Calculated properties

η-TiNi3 (P63/mmc)
functional: DFT-PBE
volume: 12 Å³/atom
measured: volume = 11.67 Å³/atom (diffraction)

monoclinic ordered InSbS1.5Te1.5 (Cm, monoclinic)
functional: PBE+D3(BJ)
volume: 27 Å³/atom

LuAlO3 (R3c)
functional: DFT-PBE
volume: 10 Å³/atom

cubic ordered Mg0.75Cd0.25 (Pm-3m, cubic)
functional: DFT-PBE
volume: 22 Å³/atom

Ga2AsN (Cm)
functional: DFT-PBEsol
volume: 16 Å³/atom

zinc-blende GaP (F-43m)
functional: PET-OMat-S (machine-learned potential)
volume: 21 Å³/atom
measured: volume = 20.24 Å³/atom (diffraction)

tetragonal IrRhNiAl3 (P4mm, tetragonal)
functional: DFT-PBE
volume: 13 Å³/atom

Sn3GeSe4 (Cm)
functional: rev-vdW-DF2
volume: 27 Å³/atom

rhombohedral ordered AlAs0.5Sb0.5 (R3m, rhombohedral)
functional: DFT (LDA)
volume: 25 Å³/atom

orthorhombic W3Mo2Ru (Amm2, orthorhombic)
functional: DFT-r2SCAN
volume: 16 Å³/atom

cubic AlP
functional: PBE+D3(BJ)
volume: 21 Å³/atom

monoclinic WMo2VS8 (Cm, monoclinic)
functional: PBE+D3(BJ)
volume: 17 Å³/atom

trigonal Tl6Al5GaS3Se9 (P31m, trigonal)
functional: r2SCAN+D3(BJ)
volume: 27 Å³/atom

rhombohedral ordered Ge0.25Si0.75 (R-3, rhombohedral)
functional: DFT-PBE
volume: 19 Å³/atom

orthorhombic Hf2NbTa2C5 (Imm2, orthorhombic)
functional: PET-MAD-S 1.6 (machine-learned potential)
volume: 12 Å³/atom

TiO2-B
functional: rigid-ion Morse (force field)
remark: doubtful: it relaxed to a cell whose proportions differ from the given one's by over 8%
volume: 12 Å³/atom
measured: TiO2 (P42/mnm): volume = 10.41 Å³/atom (diffraction)